Computed values

Task: estimate the PET-OMAD-S (machine-learned potential) result for TiO2(B) (space group C2/m) (+2% uniaxial strain along [010]).
Answer: volume 11.9 Å³/atom
When unstrained TiO2 (P42/mnm) is measured, the volume is 10.41 Å³/atom (diffraction).

Task: estimate the r2SCAN result for NbSi2C3 (space group I-4m2).
Answer: volume 11.7 Å³/atom

Task: estimate the PET-MAD-S 1.6 (machine-learned potential) result for cubic V3Si (-0.5% biaxial strain in the (111) plane).
Answer: volume 12.7 Å³/atom
In experiments on unstrained V3Si (Pm-3n), the volume is 13.24 Å³/atom (diffraction).

Q: What does MACE-MPA-0 (machine-learned potential) give for CoPt (space group Pmma)?
A: The volume is 13.5 Å³/atom.
Measurements on CoPt (P4/mmm) find a volume of 13.34 Å³/atom (diffraction).

Q: What does CHGNet 0.3.0 (machine-learned potential) give for ZnO (space group F-43m)?
A: The volume is 12.4 Å³/atom.
Experimentally, ZnO (P63mc) has a volume of 11.80 Å³/atom (diffraction).

Task: estimate the r2SCAN result for ordered TiSi0.75Ge0.25 (space group P2/m) (+1% biaxial strain in the (100) plane).
Answer: volume 15.0 Å³/atom

Q: What does MACE-MPA-0 (machine-learned potential) give for MgHg3Te4 (space group Cm)?
A: The volume is 36.5 Å³/atom.

Task: estimate the PBE result for Hf2PtNiGe2 (space group P-4m2).
Answer: volume 18.3 Å³/atom